Computed values

PBE run on ordered Mg₀.₅Cd₀.₅Te (space group R3m), (0001) in-plane biaxial strain of -3% finished: electron effective mass = 0.12 m_0
HSE06@PBE run on cubic cesium lead tribromide (space group Pm3̄m) (remark: doubtful: the k-mesh, or the interpolation on it, may be too coarse) finished: calculated minimum vertical band gap = 2.379 eV
PBE run on SrSnHf2O6 (space group P4/mmm), at 6 GPa finished: calculated E_g = 3.07 eV
PBE+D3(BJ) run on CdI2-type platinum(IV) selenide, (0001) biaxial strain, ε_∥ = -4.5%, ε_⊥ = 0 finished: mean distance to the closest neighbouring atom = 2.482 angstrom, shortest Se–neighbor distance in the first coordination shell = 2.482 angstrom, longest Se–X distance (X = first-shell neighbor) = 2.482 angstrom
PBE0@PBE run on Li₂O₂Pd (space group Immm), ε_[010] = -0.75%, uniaxial finished: calculated E_g = 3.87 eV
SevenNet-0 (machine-learned potential) run on LaSm (space group P4/mmm) finished: elastic stiffness c44 = 3.64 GPa, VRH Poisson's ratio = 0.434, v_L (polycrystal) = 2.290 km s⁻¹, speed of sound (shear waves, polycrystal) = 0.779 km s⁻¹, Debye temperature Θ_D from the average sound velocity = 80.21 K
r2SCAN run on N₃NbV₂ (space group P3̄m1) finished: electronic DOS in a window of about ±0.2 eV centered on the Fermi energy = 0.706 states/eV per atom
rigid-ion Morse (force field) run on zinc metatitanate (space group Pna2₁), (001) in-plane biaxial strain of -1.5% (remark: doubtful) finished: strain energy E_s = 4.675 meV atom⁻¹, mean in-plane stress σ_∥ (positive = tensile) = -5.196 GPa
PBEsol run on NbO₈Ti₃ (space group Immm), (001) in-plane biaxial strain of -1% (remark: doubtful: the average over energy may be far from the value at the Fermi level itself, and can even change the other way) finished: electronic DOS in a window of about ±0.4 eV centered on the Fermi energy = 0.346 states/eV per atom
r2SCAN+rVV10 run on FeCu3 (space group P4/mmm), +2.4% biaxial strain in the (001) plane (remark: doubtful: it includes the strain energy of another functional's geometry) finished: strain energy E_s = 7.782 meV atom⁻¹
LDA run on GaO₆Sc₃ (space group R3), 4 GPa (remark: doubtful) finished: orientationally averaged effective hole mass (harmonic average) = 1.377 m_0
PBE run on AlSi₂Ti₃ (space group P6₃/mmc) finished: cell volume per atom = 17.3 Å3/atom
LDA run on AuCrS₂ (space group R3̄m) finished: magnetic moment = 0.00 μB per atom
HSE06 run on ordered Mg₀.₂₅Cd₀.₅Zn₀.₂₅Se (space group R3m), cell parameters taken from MgCd₂ZnS₄ finished: calculated E_g = 2.34 eV
LDA run on ordered Si₀.₅Ge₀.₅ (space group Amm2), (100) in-plane biaxial strain of +2.4% finished: strain energy E_s = 14.07 meV atom⁻¹, mean in-plane stress σ_∥ (positive = tensile) = 4.421 GPa
PBE run on SrRuO3 (space group Pm-3m), on the lattice of SrHfO3 finished: electronic DOS in a window of about ±0.2 eV centered on the Fermi energy = 0.347 states/eV per atom, spin polarization near the Fermi level = -29.08 %, maximum site-projected spin moment = 1.713 μB; vs measured: unstrained SrRuO3 (Pnma): ordered moment 1.4 μB (for Ru, neutron powder diffraction)
LAK run on B2 RuGa (space group Pm-3m) finished: cell volume per atom = 14.1 Å3/atom; vs measured: volume 13.64 Å³/atom (diffraction)
PBEsol run on Al2O3 (space group R-3) finished: energy per atom referenced to the C2/m structure = 35.18 meV atom⁻¹
r2SCAN+D3(BJ) run on demicheleite-(I) (bismuth sulfide iodide) (space group Pnma), ε_[100] = -1.5%, uniaxial finished: cell volume per atom = 30.8 Å3/atom; vs measured: unstrained BiSI (Pnma): volume 29.62 Å³/atom (diffraction)
r2SCAN run on niobium(IV) oxide (space group I4₁/amd), (001) in-plane biaxial strain of -1.5% finished: a-axis length = 3.954 angstrom, c = 8.848 angstrom, crystal density = 5.999 g/cm³, mean distance to the closest neighbouring atom = 1.977 angstrom, shortest O–neighbor distance in the first coordination shell = 1.977 angstrom, longest O–X distance (X = first-shell neighbor) = 2.164 angstrom; vs measured: unstrained NbO2 (I41/a): density 5980 kg/m³
PBE run on CGe₂Si₂Sn (space group P3m1) finished: a-axis length = 3.786 angstrom, c = 9.739 angstrom, crystal density = 4.562 g/cm³, mean distance to the closest neighbouring atom = 2.298 angstrom
SevenNet-0 (machine-learned potential) run on ordered Ga₀.₅Al₀.₅N (space group P3m1) finished: cell volume per atom = 11.2 Å3/atom
PBE run on Au2NiAg (space group F-43m), at 10 GPa finished: calculated E_g = 0.00 eV
PBEsol run on Br₂HMgNa (space group Pmmm) finished: a-axis length = 3.710 angstrom, lattice constant b = 3.761 angstrom, c = 7.443 angstrom, crystal density = 3.327 g/cm³, mean distance to the closest neighbouring atom = 2.468 angstrom
PBE run on Mn2NiAu (space group P4/mmm) finished: crystal density = 10.49 g/cm³, mean distance to the closest neighbouring atom = 2.611 angstrom, a-axis length = 2.947 angstrom, c = 6.664 angstrom, average nearest-neighbor distance at the 12-coordinate Au site = 2.847 angstrom
PBEsol run on Sn2CGe (space group Cm) finished: formation energy = 0.62 eV atom⁻¹
LDA run on AlInGa2Zn2O8 (space group Pm), -1.5% uniaxial strain along [100] finished: calculated E_g = 1.42 eV
PBE run on sodium hexachloroniobate(V), 2D sheet finished: E_vac − E_VBM = 7.68 eV
PET-OMat-S (machine-learned potential) run on CeP₂Pd₂ (space group I4/mmm) finished: cell volume per atom = 17.1 Å3/atom
RPBE run on rutile SnO2 (space group P42/mnm), +1.5% biaxial strain in the (001) plane finished: cell volume per atom = 13.1 Å3/atom; vs measured: unstrained SnO2 (P42/mnm): volume 11.91 Å³/atom (diffraction)
PBE run on AuSi₃Sr (space group I4mm) finished: cell volume per atom = 19.7 Å3/atom
WC run on BaGa₂ (space group P6/mmm), cell parameters taken from CaGa₂ finished: DOS at E_F = 1.311 states/eV per atom, Fermi-surface average of v_F = 2.888 10⁵ m/s